First-principles data

cubic Rb₂S by PBE -> volume 40.1 Å³/atom; vs lab value: volume 37.31 Å³/atom (diffraction)
monoclinic ZrS₃ [P2₁/m] by PBEsol (remark: without LO-TO splitting) -> highest zone-center phonon frequency 514 cm-1; vs lab value: highest zone-centre phonon 529 cm⁻¹ (298 K, Ag mode, Raman)
Cs₂AgBiBr₆ double perovskite by rev-vdW-DF2 -> isotropic shear modulus 9.69 GPa, isotropic Young's modulus 25.8 GPa, isotropic Poisson's ratio 0.332, elastic constant C11 44.3 GPa, elastic constant C12 16.2 GPa, elastic constant C13 16.2 GPa; vs lab value: Young's modulus 22.6 GPa, C11 44.5 GPa (by inelastic x-ray scattering, on a single crystal), C12 19.4 GPa (single crystal, 293 K, Brillouin light scattering)
cubic ZrO₂ [Fm-3m] by RPBE -> highest phonon at Γ with LO-TO splitting 621 cm⁻¹, LO phonon at Γ 621 cm⁻¹; vs lab value: zone-centre LO phonon 680 cm⁻¹ (fluorite)
NaCl-type AgF by PET-OMAD, harmonic, on a structure that the potential relaxed and DFT didn't (remark: without LO-TO splitting) -> highest zone-center phonon frequency 201 cm-1; vs lab value: zone-centre TO phonon 176 cm⁻¹ (low temperature)
rock-salt LiF by r2SCAN -> isotropic shear modulus 59.6 GPa, isotropic Young's modulus 145 GPa, isotropic Poisson's ratio 0.212, elastic constant C11 147 GPa, elastic constant C33 147 GPa, elastic constant C44 69.6 GPa; vs lab value: shear modulus 48.5 GPa, Young's modulus 91 GPa, Poisson's ratio 0.216 (NaCl structure, polycrystal, 298 K, Voigt-Reuss-Hill average of single-crystal constants, from single-crystal elastic constants), C11 113.97 GPa (NaCl type, single crystal, 298 K, adiabatic), C44 63.64 GPa (NaCl type, single crystal, 298 K, adiabatic)
AlB2-type TiB₂ [P6/mmm] by HSE06 -> bulk modulus 274 GPa; vs lab value: bulk modulus 256 GPa (hexagonal, from single-crystal elastic constants)
tetragonal ZrSiS [P4/nmm] by rev-vdW-DF2 -> elastic constant C33 223 GPa, elastic constant C44 87.9 GPa, elastic constant C66 130 GPa
L21 Co₂MnSn by HSE06+D3 -> spin moment of Co 1.69 μB, spin moment of Mn 3.96 μB; vs lab value: ordered moment 0.75 μB (L2_1, for Co), ordered moment 3.6 μB (L2_1, for Mn)
cristobalite-type BPO4 [I-4], on the r2SCAN structure by CAM-B3LYP -> calculated band gap 12.76 eV
AlTi4N3 [P63/mmc] by r2SCAN (remark: the same as without the splitting, since it is a metal in r²SCAN) -> highest phonon at Γ with LO-TO splitting 613 cm⁻¹
skutterudite RhAs₃ by r2SCAN+rVV10 -> cohesive energy 4.25 eV per atom
fcc Ir [Fm-3m] by PBE+D3 -> net magnetic moment 0.00 μB/atom
Cs3Sb2Br9 [P-3m1] by PBEsol -> lattice constant a 7.845 Å, lattice constant c 9.653 Å; vs lab value: a = 7.896, c = 9.699 Å (trigonal layered halide perovskite, synchrotron powder XRD)
monoclinic LaPO₄ by revPBE+D3 (remark: of the electrons alone, at long wavelengths) -> refractive index 1.89, birefringence 0.0636; vs lab value: refractive index 1.84 (monazite, at 589 nm, greatest principal value)
Ba3ZnSb2O9 [P63/mmc] by RPBE -> lattice constant a 5.996 Å, lattice constant c 14.866 Å; vs lab value: a = 5.854, c = 14.45 Å (diffraction)